Computed values

compound; symmetry; case; theory; remark; result; experimental value
RhCo; P3m1; -; PET-OMat-S (machine-learned potential); not the ground state; "elastic constant C44 92.46 GPa; Poisson's ratio (Hill average) 0.272; longitudinal speed of sound in a polycrystal 5.778 km/s; transverse speed of sound in a polycrystal 3.235 km/s; elastic Debye temperature 459.4 K"; -
CuZnS2; P-4m2; -; PET-OMat-S (machine-learned potential); -; "elastic constant C44 29.80 GPa; Poisson's ratio (Hill average) 0.376; longitudinal speed of sound in a polycrystal 4.893 km/s; transverse speed of sound in a polycrystal 2.179 km/s; elastic Debye temperature 274.7 K"; -
LaYCr2O6; R3; -; MACE-MPA-0 (machine-learned potential); -; "elastic constant C44 78.81 GPa; Poisson's ratio (Hill average) 0.297; longitudinal speed of sound in a polycrystal 6.710 km/s; transverse speed of sound in a polycrystal 3.604 km/s; elastic Debye temperature 523.8 K"; -
3C-SiC; F-43m; -; r2SCAN; -; "elastic constant C44 263.2 GPa; Poisson's ratio (Hill average) 0.154; Vickers hardness (empirical estimate) 30.88 GPa; longitudinal speed of sound in a polycrystal 12.45 km/s; transverse speed of sound in a polycrystal 7.965 km/s; elastic Debye temperature 1196 K"; "C44 256 GPa (cubic), Poisson's ratio 0.19 (β), Vickers hardness 2540 kgf/mm² (β, polycrystal, CVD, 1 kg load), longitudinal speed of sound 11.2 km/s (cubic), Debye temperature 1200 K (3C, quoted as acoustic-phonon Debye temperature, approximate); SiC (phase not stated): transverse speed of sound 7.74 km/s (ceramic, SiC-B grade, density 3.23 g/cm3)"
Al4P3As; P-4m2, tetragonal; -; PET-OMat-S+D3(BJ) (machine-learned potential); -; "elastic constant C44 58.12 GPa; Poisson's ratio (Hill average) 0.276; Vickers hardness (empirical estimate) 6.693 GPa; longitudinal speed of sound in a polycrystal 7.219 km/s; transverse speed of sound in a polycrystal 4.018 km/s; elastic Debye temperature 484.0 K"; -
MoRu2Al; Fm-3m, cubic; -; optB88-vdW; -; "elastic constant C44 101.6 GPa; Poisson's ratio (Hill average) 0.361; longitudinal speed of sound in a polycrystal 6.035 km/s; transverse speed of sound in a polycrystal 2.813 km/s; elastic Debye temperature 388.5 K"; -
SrMgO2; R-3m, rhombohedral; P = 4 GPa; PET-MAD-S 1.6 (machine-learned potential); -; elastic constant C44 88.05 GPa; -
In2Ga3N5; R3m, rhombohedral; -; PET-MAD-S 1.6 (machine-learned potential); -; "elastic constant C44 62.68 GPa; Poisson's ratio (Hill average) 0.295; Vickers hardness (empirical estimate) 11.72 GPa; longitudinal speed of sound in a polycrystal 6.410 km/s; transverse speed of sound in a polycrystal 3.458 km/s; elastic Debye temperature 488.5 K"; -
InGaAl2Sb4; P-4m2, tetragonal; -; MACE-MPA-0+D3(BJ) (machine-learned potential); -; "elastic constant C44 31.81 GPa; Poisson's ratio (Hill average) 0.315; Vickers hardness (empirical estimate) 3.492 GPa; longitudinal speed of sound in a polycrystal 4.144 km/s; transverse speed of sound in a polycrystal 2.154 km/s; elastic Debye temperature 230.4 K"; -
Al2PAs; R3m, rhombohedral; in the unit cell of Ga2PAs; GFN1-xTB (tight binding); -; "elastic constant C44 27.04 GPa; Poisson's ratio (Hill average) 0.228; longitudinal speed of sound in a polycrystal 5.490 km/s; transverse speed of sound in a polycrystal 3.257 km/s; elastic Debye temperature 376.8 K"; -
Zn6SeSTe4; P3, trigonal; -; Stillinger-Weber (force field); -; "elastic constant C44 26.22 GPa; Poisson's ratio (Hill average) 0.326; longitudinal speed of sound in a polycrystal 4.637 km/s; transverse speed of sound in a polycrystal 2.358 km/s; elastic Debye temperature 265.8 K"; -
TiN; Fm-3m, cubic; in the unit cell of VN; PBEsol; -; "elastic constant C44 188.0 GPa; Poisson's ratio (Hill average) 0.258; longitudinal speed of sound in a polycrystal 11.39 km/s; transverse speed of sound in a polycrystal 6.503 km/s; elastic Debye temperature 1054 K"; "unstrained TiN (B1, Fm-3m): Debye temperature 636 K (calorimetric, computed per mole of metal atoms, not per mole of all atoms, low-temperature specific heat); unstrained TiN (Fm-3m): Poisson's ratio 0.25, longitudinal speed of sound 9.4 km/s (Brillouin scattering), transverse speed of sound 5.72 km/s (Brillouin scattering); unstrained TiN (cubic, Fm-3m): C44 163 GPa"
W; Im-3m, cubic; -; PBE; -; "elastic constant C44 145.3 GPa; Poisson's ratio (Hill average) 0.287; longitudinal speed of sound in a polycrystal 5.175 km/s; transverse speed of sound in a polycrystal 2.830 km/s; elastic Debye temperature 372.5 K"; C44 160.7 GPa (single crystal, 298 K), Poisson's ratio 0.28 (bcc), longitudinal speed of sound 5320 m/s, or 5.32 km/s (bcc), transverse speed of sound 2.9 km/s, Debye temperature 315 K (calorimetric, fit at T near theta/2)
Ti3Cu2Al2; I4mm, tetragonal; -; EAM (force field); -; "elastic constant C44 50.96 GPa; Poisson's ratio (Hill average) 0.327; longitudinal speed of sound in a polycrystal 4.856 km/s; transverse speed of sound in a polycrystal 2.465 km/s; elastic Debye temperature 327.1 K"; -
HfZr5N6; P-6m2, hexagonal; -; PET-OMat-S (machine-learned potential); -; elastic constant C44 112.5 GPa; -
LiAlTe2; R3m, rhombohedral; -; MACE-MPA-0 (machine-learned potential); -; elastic constant C44 10.37 GPa; -
Cd5S4Te; R3m, rhombohedral; -; PET-MAD-S 1.6 (machine-learned potential); -; "elastic constant C44 13.50 GPa; Poisson's ratio (Hill average) 0.372; longitudinal speed of sound in a polycrystal 3.867 km/s; transverse speed of sound in a polycrystal 1.747 km/s; elastic Debye temperature 195.3 K"; -
RuIr3Ni2Si3; P3m1; -; MACE-MPA-0 (machine-learned potential); -; "elastic constant C44 38.00 GPa; Poisson's ratio (Hill average) 0.409; longitudinal speed of sound in a polycrystal 4.606 km/s; transverse speed of sound in a polycrystal 1.809 km/s; elastic Debye temperature 250.8 K"; -
Co5Ag2Cu; P3m1; -; MACE-MPA-0 (machine-learned potential); -; "elastic constant C44 36.36 GPa; Poisson's ratio (Hill average) 0.332; longitudinal speed of sound in a polycrystal 4.820 km/s; transverse speed of sound in a polycrystal 2.418 km/s; elastic Debye temperature 343.2 K"; -
Al2AsSb; P-4m2, tetragonal; -; MACE-MPA-0 (machine-learned potential); -; elastic constant C44 38.31 GPa; -
PbSi5C4Ge2; R3, rhombohedral; -; MACE-MPA-0 (machine-learned potential); -; "elastic constant C44 30.26 GPa; Poisson's ratio (Hill average) 0.327; longitudinal speed of sound in a polycrystal 5.418 km/s; transverse speed of sound in a polycrystal 2.746 km/s; elastic Debye temperature 372.0 K"; -
AgNiCu2; P4mm; -; EAM (force field); -; "elastic constant C44 55.73 GPa; Poisson's ratio (Hill average) 0.381; longitudinal speed of sound in a polycrystal 4.075 km/s; transverse speed of sound in a polycrystal 1.786 km/s; elastic Debye temperature 253.1 K"; -
In3GaAl2P6; P3m1; -; PET-OMat-S+D3(BJ) (machine-learned potential); -; "elastic constant C44 32.41 GPa; Poisson's ratio (Hill average) 0.283; Vickers hardness (empirical estimate) 5.639 GPa; longitudinal speed of sound in a polycrystal 5.574 km/s; transverse speed of sound in a polycrystal 3.067 km/s; elastic Debye temperature 358.9 K"; -
tetragonal rutile SnO2; -; -; MACE-MPA-0 (machine-learned potential); -; "elastic constant C44 86.04 GPa; Poisson's ratio (Hill average) 0.290; longitudinal speed of sound in a polycrystal 6.559 km/s; transverse speed of sound in a polycrystal 3.564 km/s; elastic Debye temperature 509.6 K"; C44 103.1 GPa (cassiterite (rutile structure), 298 K), Poisson's ratio 0.29 (single crystal, Voigt-Reuss-Hill average of ultrasonic elastic constants), longitudinal speed of sound 6.95 km/s (cassiterite, mean value for mineral), transverse speed of sound 3.84 km/s (rutile), Debye temperature 563 K (rutile)